DFT results

Compound & Symmetry & System & Method & Remark & Result & observed \\
\hline
wurtzite AlAs & - & +2.4% biaxial strain in the (10-10) plane & DFT-PBEsol & - & min. optical phonon freq. at Γ (imag. as negative) 70.63 cm^-1; ⟨ε$_{∞}$⟩ 9.839 & unstrained AlAs (phase not stated): electronic permittivity 8.16 (printed as refractive index squared) \\
Zr$_{6}$Ba$_{2}$BCl$_{17}$ & I4/m, tetragonal & - & PBE0@PBE & - & theoretical band-gap energy 2.38 eV & - \\
AlW$_{3}$C$_{2}$ & P6$_{3}$/mmc, hexagonal & - & BLYP & doubtful: it includes the strain energy of another functional's geometry & formation enthalpy 0.13 eV/atom & - \\
LuScTi2O7 & C2/m & - & DFT-PBEsol & - & total-energy difference E − E(ordered C2) -2.316 meV atom⁻¹; hole effective mass (harmonic mean over directions) 1.342 mₑ & - \\
CrAl3O6 & R3 & - & DFT-r2SCAN & - & theoretical band-gap energy 3.30 eV & - \\
Ge2ZrO6 & Immm & - & DFT-PBEsol & without LO-TO splitting & highest phonon wavenumber at q = 0 (without LO–TO splitting) 673 cm^-1 & - \\
BaSrZr2O6 & R3m & - & DFT-PBEsol & doubtful & electron effective mass 0.58 mₑ & - \\
selenospinel Rh$_{2}$CuSe$_{4}$ & - & at 5 GPa & DFT-r2SCAN & - & volume 18.7 Å3/atom & - \\
cubic TiSrO$_{3}$ & Pm$\bar{3}$m, cubic & -1% uniaxial strain along [110] & DFT-PBEsol & - & theoretical E$_{g}$^dir 2.110 eV & unstrained TiSrO3 (cubic perovskite, Pm-3m): smallest direct gap 3.77 eV (single crystal, 300 K, spectroscopic ellipsometry) \\
AlTi$_{3}$HfN$_{3}$ & P$\bar{3}$m1, trigonal & +1% uniaxial strain along [0001], other dimensions held & DFT (LDA) & - & average nearest-neighbor distance 2.187 angstrom; minimum first-shell distance around N 2.054 angstrom; first-shell N bond distance (max.) 2.178 angstrom & - \\
cubic PbCsBr$_{3}$ & Pm$\bar{3}$m, cubic & - & DFT-PBEsol & - & formation enthalpy -1.41 eV/atom & - \\
hexagonal CdTe & - & at 1 GPa & Stillinger-Weber (force field) & without LO-TO splitting & highest phonon wavenumber at q = 0 (without LO–TO splitting) 208 cm^-1 & CdTe (F-43m) at ambient pressure: highest zone-centre phonon 141 cm⁻¹ (Raman scattering) \\
Al$_{3}$Ga$_{4}$As$_{7}$ & R3m, rhombohedral & R3m order with 14% unlike pairs & DFT-PBEsol & - & volume 22.8 Å3/atom & - \\
GaIn$_{2}$PSb$_{2}$ & P3m1, trigonal & - & DFT (LDA) & - & min. optical phonon freq. at Γ (imag. as negative) 34.36 cm^-1 & - \\
Au$_{5}$K & P6/mmm, hexagonal & - & DFT-PBE & - & volume 22.1 Å3/atom & volume 20.75 Å³/atom (diffraction) \\
ordered In$_{0.625}$Ga$_{0.375}$Te$_{0.375}$Se$_{0.625}$ & Cm, monoclinic & -3% uniaxial strain along [010] & PBE+D3(BJ) & - & electron effective mass 0.07 mₑ & - \\
Pd$_{3}$Mg$_{3}$As$_{4}$ & P$\bar{4}$3m, cubic & +0.8% uniaxial strain along [111] & DFT-PBEsol & - & volume 20.9 Å3/atom & - \\
Ga$_{2}$InAs$_{3}$ & Imm2, orthorhombic & - & rev-vdW-DF2 & - & formation enthalpy -0.26 eV/atom & - \\
Sn2GeSiO8 & P2/m & -2% biaxial strain in the (001) plane & DFT-PBEsol & - & static relative permittivity 12.8 & - \\
TaP$_{2}$ & C2/m, monoclinic & - & DFT-PBE & - & formation enthalpy -0.73 eV/atom & - \\
ordered Hg$_{0.25}$Zn$_{0.75}$Te & P3m1, trigonal & - & PET-OMat-S+D3(BJ) (machine-learned potential) & without LO-TO splitting & highest phonon wavenumber at q = 0 (without LO–TO splitting) 193 cm^-1 & - \\
Ti$_{2}$La$_{2}$O$_{7}$ pyrochlore & - & +1% biaxial strain in the (001) plane & DFT-r2SCAN & without LO-TO splitting & highest phonon wavenumber at q = 0 (without LO–TO splitting) 714 cm^-1 & - \\
Sr2HfPbO6 & C2/m & - & MS2 & doubtful & hole effective mass (harmonic mean over directions) 2.192 mₑ & - \\
alpha-Ge$_{3}$N$_{4}$ & - & - & DFT-PBEsol & - & theoretical E$_{g}$^dir 2.067 eV & - \\